GGA-PBEsol run on orthorhombic intermetallic SrPdSn2 (Cmcm) finished: volume = 26 Å³ per atom
PET-OMAD-S (machine-learned potential) run on laitakarite (Bi4Se3) finished: volume = 30 Å³ per atom [measured: volume 30.08 Å³/atom (diffraction)]